DFT results

Formula, Symmetry, Case, Functional, Remark, Calculated E_g^dir [eV], expt.
Cu2HgGeS2Te2, Fmm2, -, HSE06, doubtful, 0.479, -
ScNaGe2O6(001), C2/c, d_slab = 5.3 Å, HSE06, -, 3.931, -
ordered Ba0.5Sr0.5Te(11-20), R3m, d_slab = 9.4 Å, HISS, -, 2.857, -
Cd2MgSSe2(010), Cmc21, d_slab = 3.6 Å, HISS, -, 3.605, -
rhombohedral GaF3(10-10), -, d_slab = 7.2 Å, PBEsol, -, 4.149, bulk GaF3 (R-3c): band gap 9.8 eV
Mg3Se2Te(010), Cc, d_slab = 19.4 Å, HISS, -, 3.717, -
CdCs2AsH(100), P21/m, d_slab = 21.7 Å, N12-SX, -, 1.378, -
KGeNO(100), Pca21, d_slab = 8.6 Å, GAM, -, 2.235, -
In4AlAs5, I-4, "(100) surface, 9.5 Å film", HSE06, -, 1.519, -
ordered InAs0.8Sb0.2(100), Imm2, d_slab = 4.4 Å, HISS+SOC, -, 2.208, -
CoI3, R-3, "ultrathin sheet, layer count 2", HSE06, -, 1.776, -
Na3BiO4, P2/c, -, PBEsol, -, 1.149, "band gap 2.61 eV (monoclinic, powder)"
RuCa2H6(111), Fm-3m, d_slab = 16.4 Å, HSE12s, -, 4.111, -
Ag3AuS2, Ibam, -, HSE12+SOC, -, 2.524, -
BiPO4(100), Cmcm, d_slab = 10.5 Å, HSE06, -, 4.902, -
ZrAg2Cl6(0001), R-3, d_slab = 11.7 Å, PBEsol, -, 2.361, -